As3Cd2PSn2 (C2) was studied in r²SCAN, where its E_form equals -0.2 eV/atom.
CaO12P3ScTi (R3c) was studied in r²SCAN+U, where its E_form equals -3.1 eV/atom.
Be35C36N72Pb (I-42m) was studied in r²SCAN, where its V/N equals 10 Å3/atom.
Within r²SCAN, MoPd3 (R-3m) is found to have a V/N of 15 Å3/atom.
AuO4S (Pbca) was studied in r²SCAN+rVV10, where its V/N equals 14 Å3/atom. In experiments on AuO4S (Pbca), the volume is 14.71 Å³/atom (diffraction).
CsNdTe2 (R-3m) was studied in r²SCAN+rVV10, where its G-modulus equals 17 GPa and its tensile modulus equals 43 GPa.
Y4Ni3Ge (Pmm2) was studied in r²SCAN, where its E_form equals -0.5 eV/atom.
Within the study of adsorption in HSE06 (starting from r²SCAN's structures), the (001) surface of stannite Cu2HgGeTe4 (I-42m) is found to have a H adsorption energy (HSE06) of 1.15 eV.
Germanium-site silver in ordered GeSe0.25S0.75 (P-1) was studied in a hydrogen-like model (on r²SCAN+rVV10's band mass) (remark: a hydrogen-like estimate), where its acceptor level above the VBM equals 0.04 eV.
Within r²SCAN+rVV10, the (01-18) surface of Dy4Se3 (R-3m) is found to have a workfunction of 2.9 eV.
A neutral Ti vacancy in Sc2TiRe3 (R-3m) was studied in r²SCAN, where its M_tot(with vacancy) − M_tot(pristine) equals 0.00 μ_B.
Within r²SCAN, harmonic, AlCV2 MAX phase (element: Al) is found to have an RMS displacement of Al along one axis at 298 K (r2SCAN) of 0.071 Å.
Within r²SCAN, Pd7Sb2Sn (118) (I4/mmm) is found to have a surface energy σ of 1.0 J/m2.
Within r²SCAN, Au4Ba3Ge4 (Immm) is found to have a volumetric mass density of 8.78 g/cm³, a formation energy with respect to competing phases of 21 meV per atom, a cohesive energy per atom of 3.85 eV/atom and a total density of states (TDOS) at E_F of 0.50 per eV per atom.
Within r²SCAN, the (01-12) surface of Ta6Al7 (R-3m) (slab: large) is found to have a hydrogen adsorption energy calculated with the r²SCAN functional of -0.78 eV.
Within r²SCAN+rVV10, SeTeZr (P2_1/m) is found to have a total magnetic moment per atom of 0.0 Bohr magnetons per atom.
Within r²SCAN, the (100) surface of YMoO3 (Pnma) is found to have a surface energy σ of 1.6 J/m2.
Within r²SCAN, Fe6Ga2B (Fm-3m) is found to have a max. atomic moment of 2.46 μ_B, a magnetization of 1.61 T, a modulus of the electron spin polarization P(E_F) of 60 % and a lowest energy among non-FM spin configurations, referenced to FM of 126 meV per magnetic atom.
Within r²SCAN+rVV10, MgGa2SnN4 (Pc) is found to have a V/N of 12 Å3/atom.
Within the study of adsorption in HSE06+D4 (starting from r²SCAN's structures), V4W3 (001) (I4/mmm) is found to have a ΔE_ads of O (HSE06-D4) of -2.78 eV.
Within r²SCAN, the (201) surface of BiCuS (Pnma) is found to have a workfunction of 4.3 eV.
MnO36Zn35 (P3m1) was studied in r²SCAN, without spin-orbit coupling, averaged at 300 K, over all directions, where its direction-averaged hole mass equals 9.71 m0.
B4W (P6_3/mmc) was studied in r²SCAN+rVV10, where its total magnetic moment per atom equals 0.0 Bohr magnetons per atom.
Cl9CsZr2 (P2/c) (start: r²SCAN) was studied in G0W0@r²SCAN, where its minimum direct band gap E_g (G0W0 on r2SCAN) equals 6.23 eV and its ΔE_g (direct minus fundamental, G0W0 from r²SCAN) equals 0.07 eV.